DFT results

Our DFT code (PBEsol) gives Si: silicon with 2 O and 1 H added, in charge state −1, structure 1cad30 an energy change from the start of -0.06 eV.
Our DFT code (PBE-D3) gives HF with trifluoroacetic acid, 210 °C, 15000 Pa (remark: the pressure is the additive's, beside 1,000 Pa of HF) an energy of the helper-mediated transition state (TS) on nitride of -0.64 eV, a relative contribution of the additive-assisted pathway to the total nitride etch rate of 0.99, a transition state energy on oxide with the additive of 0.03 eV and a log (base 10) of the selectivity factor for nitride of 5.46.
r2SCAN gives interstitial H in rhombohedral LaAlO3 (R-3c) a binding energy (BE) of one additional H atom of -3.60 eV, a lattice volume expansion due to a single hydrogen interstitial of 4.6 Å³ and a total magnetic moment of the cell with one extra H atom relative to the pristine cell of 0.86 μ_B.
r2SCAN predicts that La2NiCu (Fm-3m) has a computed energy gap of 0.00 eV.
PBE predicts that CsAlSi (P4/nmm) has an atomic volume of 37.3 Å3/atom.
PBE gives Zr2Be2I (P-6m2) a theoretical density of 6.02 g cm⁻³, an energy relative to competing phases of 46 meV atom⁻¹, an atomisation energy per atom of 4.57 eV/atom and a D(EF) of 0.86 per eV per atom.
r2SCAN gives a H interstitial defect (H_{i}) in hexagonal Al4ThEr (P6/mmm) (remark: 4f moments left out) a binding energy (BE) of one additional H atom of 0.19 eV, a lattice volume expansion due to a single hydrogen interstitial of 1.1 Å³ and a total magnetic moment of the cell with one extra H atom relative to the pristine cell of 0.00 μ_B.
a hybrid's calculation of manganese's light (HSE06 ΔSCF on r2SCAN+U's structure, scaled to measurement) predicts that tetragonal CdK2P2O7 (P-421m) has a photon energy of Mn(II) emission of 2.14 eV.
r2SCAN+rVV10 predicts that ScPS4 (P-1) has an atomic volume of 22.0 Å3/atom.
VASP (PBEsol, Makov-Payne) predicts that threefold oxygen vacancy next to the dopant in Sc-doped ZrO2 at Δμ(O) = −1 eV has a first-electron trap depth of 0.700 eV, an optical trap depth of the first electron of 1.59 eV and a binding energy E_bind of 0.801 eV.
PET-MAD corrected by r2SCAN, by classical dynamics predicts that rhombohedral rubidium lead fluoride (RbPbF3) (R3c) (element: F, temperature: 800, vacancies: 0) has a log₁₀ F tracer diffusivity (or upper bound) in the defect-free crystal at 800 K from MD with a DFT-corrected potential of -5.60 cm²/s, a log₁₀ of the 800 K F ionic conductivity σ (defect-free lattice, may be an upper limit) of -0.86 log₁₀ of S/cm and an Ea for F diffusion (perfect lattice, DFT-corrected MLIP-MD) of 0.40 eV.
r2SCAN gives the (110) surface of La3Mg4Ge4 (Immm) a work function φ of 2.40 eV.